Computed values

When CrN in P63/mmc, No. 194 (under uniaxial strain of -3% in the [1-100] direction) is calculated with rSCAN, the density of states N(E) averaged over approximately E_F ± 0.2 eV is 0.644 states/eV per atom. We ran PBEsol on CuAgSn in R-3m, No. 166 and found that its density of states N(E) averaged over approximately E_F ± 0.2 eV is 0.305 states/eV per atom. When NiAs-type NbS is calculated with PBEsol, the density of states N(E) averaged over approximately E_F ± 0.2 eV is 0.661 states/eV per atom and the average Fermi velocity is 5.220 10⁵ m/s. When CsCl-type TiAu (under 7.5 GPa pressure) is calculated with r²SCAN+rVV10, the density of states N(E) averaged over approximately E_F ± 0.2 eV is 0.770 states/eV per atom, the average Fermi velocity is 3.618 10⁵ m/s, the spin polarization P close to the Fermi level is 19.97 % and the max. atomic spin moment m_s is 0.852 Bohr magnetons. In experiments on TiAu (orthorhombic Pmma) at ambient pressure, the ordered moment is 0.15 μB (for Ti, neutron diffraction). We ran PBEsol on Sc4Zr2Al2SiC in I4/mmm, No. 139 (under uniaxial strain of -2.4% in the [100] direction) and found that its density of states N(E) averaged over approximately E_F ± 0.2 eV is 0.470 states/eV per atom, its E(ε) − E(0) is 4.512 meV/atom and its uniaxial normal stress (compression negative) is -2.933 GPa. We ran r2SCAN on Ca2HfZrSb4 in P2/m and found that its density of states N(E) averaged over approximately E_F ± 0.2 eV is 0.173 states/eV per atom. We ran r2SCAN on ZnPbTi4N2 in P-6m2, No. 187 and found that its density of states N(E) averaged over approximately E_F ± 0.2 eV is 0.578 states/eV per atom. When TaSn2S6 in R-3, No. 148 (+2.25% shear deformation between [11-20] and [0001]) is calculated with rVV10, the density of states N(E) averaged over approximately E_F ± 0.2 eV is 0.257 states/eV per atom, the E(ε) − E(0) is 0.335 meV/atom and the shear stress component is 0.193 GPa. We ran r2SCAN on WAs in I41md (on the lattice of TaAs) and found that its density of states N(E) averaged over approximately E_F ± 0.2 eV is 0.643 states/eV per atom and its average Fermi velocity is 3.994 10⁵ m/s. We ran r2SCAN on TiNi6Si in P4/mmm, No. 123 and found that its density of states N(E) averaged over approximately E_F ± 0.2 eV is 0.404 states/eV per atom. When YGe2 in I41/amd, No. 141 (ε_biax = +1% in the (001) plane) is calculated with LDA, the density of states N(E) averaged over approximately E_F ± 0.2 eV is 0.315 states/eV per atom, the E(ε) − E(0) is 1.996 meV/atom and the mean biaxial stress (tension positive) is 1.584 GPa. When CoNiV2Sb4 in P-3m1, No. 164 is calculated with HSE06 (remark: doubtful: the average over energy may be far from the value at the Fermi level itself, and can even change the other way), the density of states N(E) averaged over approximately E_F ± 0.2 eV is 0.452 states/eV per atom. We ran LDA on WPt4 in I4/m, No. 87 and found that its density of states N(E) averaged over approximately E_F ± 0.2 eV is 0.856 states/eV per atom. When AgCu2I4 in P-42m, No. 111 is calculated with optB86b-vdW, the density of states N(E) averaged over approximately E_F ± 0.2 eV is 0.774 states/eV per atom. We ran PBEsol on AgCu2Al4 in R-3m, No. 166 (keeping the AgCu2Sn4 lattice) and found that its density of states N(E) averaged over approximately E_F ± 0.2 eV is 0.400 states/eV per atom, its stiffness matrix element C11 is 53.02 GPa, its stiffness matrix element C12 is -3.46 GPa, its stiffness matrix element C13 is -11.82 GPa, its stiffness matrix element C33 is 60.57 GPa and its stiffness matrix element C44 is -7.54 GPa. We ran PBEsol on NbPtGa in P-62m, No. 189 and found that its density of states N(E) averaged over approximately E_F ± 0.2 eV is 0.722 states/eV per atom. We ran r2SCAN on Cr2Ni2C in R-3m, No. 166 and found that its density of states N(E) averaged over approximately E_F ± 0.2 eV is 1.317 states/eV per atom. We ran WC on ordered CdS0.6Se0.2Te0.2 in R3m, No. 160 (under 4 GPa pressure) and found that its density of states N(E) averaged over approximately E_F ± 0.2 eV is 0.138 states/eV per atom. When FeCo3 in P63/mmc, No. 194 is calculated with HISS, the density of states N(E) averaged over approximately E_F ± 0.2 eV is 0.190 states/eV per atom, the spin polarization P close to the Fermi level is 22.93 % and the max. atomic spin moment m_s is 3.288 Bohr magnetons. We ran r²SCAN+SOC on Fr3RbAg4 in Pmmm, No. 47 and found that its density of states N(E) averaged over approximately E_F ± 0.2 eV is 0.050 states/eV per atom. We ran r2SCAN on Zr2Ir2Cu in C2/c and found that its density of states N(E) averaged over approximately E_F ± 0.2 eV is 0.794 states/eV per atom. When Ta5Te2 in I4/mmm, No. 139 is calculated with rev-vdW-DF2, the density of states N(E) averaged over approximately E_F ± 0.2 eV is 0.720 states/eV per atom. We ran PBEsol+SOC on Eu2Pt in Fm-3m and found that its density of states N(E) averaged over approximately E_F ± 0.2 eV is 3.298 states/eV per atom, its max. atomic spin moment m_s is 6.532 Bohr magnetons and its maximum absolute site-resolved orbital moment m_orb is 0.389 Bohr magnetons. We ran PBEsol on Ag5Zn3 in Cmmm, No. 65 and found that its density of states N(E) averaged over approximately E_F ± 0.2 eV is 0.268 states/eV per atom. We ran r2SCAN on Mo2Co in I4/mcm, No. 140 (under uniaxial strain of -2.25% in the [110] direction, other dimensions fixed) and found that its density of states N(E) averaged over approximately E_F ± 0.2 eV is 1.000 states/eV per atom, its E(ε) − E(0) is 9.535 meV/atom and its uniaxial normal stress (compression negative) is -10.18 GPa. We ran PBEsol on IrAg2CuAl4 in P3m1, No. 156 (ε_biax = +0.5% in the (0001) plane) and found that its density of states N(E) averaged over approximately E_F ± 0.2 eV is 0.229 states/eV per atom, its E(ε) − E(0) is 0.481 meV/atom and its mean biaxial stress (tension positive) is 1.217 GPa. When CaAuCd3 in I4mm is calculated with PBEsol, the density of states N(E) averaged over approximately E_F ± 0.2 eV is 0.471 states/eV per atom. When ScAuGa in P-6m2 is calculated with SCAN, the density of states N(E) averaged over approximately E_F ± 0.2 eV is 0.495 states/eV per atom and the average Fermi velocity is 5.403 10⁵ m/s. When LaP2 in Fm-3m, No. 225 is calculated with r2SCAN, the density of states N(E) averaged over approximately E_F ± 0.2 eV is 1.026 states/eV per atom and the average Fermi velocity is 5.393 10⁵ m/s. We ran OFR2 on IrMgIn3 in Pm-3m, No. 221 and found that its density of states N(E) averaged over approximately E_F ± 0.2 eV is 0.427 states/eV per atom. When hexagonal diamond Sn in P63/mmc is calculated with LDA, the density of states N(E) averaged over approximately E_F ± 0.2 eV is 0.050 states/eV per atom. When Y2Ga2Ge2N in I4/mmm, No. 139 is calculated with LAK, the density of states N(E) averaged over approximately E_F ± 0.2 eV is 0.331 states/eV per atom.